DFT results

Within PET-OMat-S (machine-learned potential), Cd5ZnS2Te4 [Cm] is found to have a lowest ω_opt(Γ) (< 0 if imaginary) of 27.55 cm⁻¹.

Within DFT-PBEsol, KSrHgSb [P-43m] is found to have a lowest ω_opt(Γ) (< 0 if imaginary) of 23.06 cm⁻¹ and a Δn (n_e − n_o) of 0.000.

Within MACE-MPA-0 (machine-learned potential), Fe7Si2O12 [C2/c] (remark: doubtful) is found to have a lowest ω_opt(Γ) (< 0 if imaginary) of 74.52 cm⁻¹.

Within MACE-MPA-0 (machine-learned potential), La6BiSbSe6 [Cm] is found to have a lowest ω_opt(Γ) (< 0 if imaginary) of 27.90 cm⁻¹.

Ru3Pt2Ni [C2/m] was studied in DFT-PBEsol, where its lowest ω_opt(Γ) (< 0 if imaginary) equals 107.7 cm⁻¹.

LuNiSi [I41md] was studied in DFT-PBEsol, where its lowest ω_opt(Γ) (< 0 if imaginary) equals 80.71 cm⁻¹.

Within hybrid DFT (HSE06), ScPtCu2 [P4/mmm] is found to have a lowest ω_opt(Γ) (< 0 if imaginary) of 106.4 cm⁻¹.

Within DFT-PBEsol, lutetium fluoride [Pm-3m] is found to have a lowest ω_opt(Γ) (< 0 if imaginary) of 94.95 cm⁻¹, an average high-frequency dielectric constant of 2.031, a zero-frequency electronic refractive index (directional average) of 1.425 and a Δn (n_e − n_o) of 0.000. When LuF3 (Pnma) is measured, the electronic permittivity is 2.529 (along a, 295 K, polarized infrared reflectance) and the refractive index is 1.525 (at 589 nm, only one index listed).

Within PET-OMAD-S (machine-learned potential), Be2SnPbP4 [I-4] is found to have a lowest ω_opt(Γ) (< 0 if imaginary) of 84.94 cm⁻¹.

Cr10FeCo [I4/mmm] was studied in SevenNet-0 (machine-learned potential), where its lowest ω_opt(Γ) (< 0 if imaginary) equals -66.16 cm⁻¹.

SiO2 [P21/c] was studied in DFT (r2SCAN), where its lowest ω_opt(Γ) (< 0 if imaginary) equals 24.45 cm⁻¹.

Within r²SCAN+D3(BJ), C6HBr2N3O6 [C2] is found to have a lowest ω_opt(Γ) (< 0 if imaginary) of 46.46 cm⁻¹.

Ge3Si [P21/m] (-2% biaxial strain in the (001) plane) was studied in CHGNet 0.3.0 (machine-learned potential), where its lowest ω_opt(Γ) (< 0 if imaginary) equals 42.74 cm⁻¹.

Within DFT-PBEsol, LiLaSe2 [R-3m] is found to have a lowest ω_opt(Γ) (< 0 if imaginary) of 121.5 cm⁻¹.

CaCrCl6 [R-3] was studied in DFT-PBEsol, where its lowest ω_opt(Γ) (< 0 if imaginary) equals 87.09 cm⁻¹.

BaSr2CdSb2O [I4mm] was studied in MACE-MPA-0 (machine-learned potential), where its lowest ω_opt(Γ) (< 0 if imaginary) equals -52.53 cm⁻¹.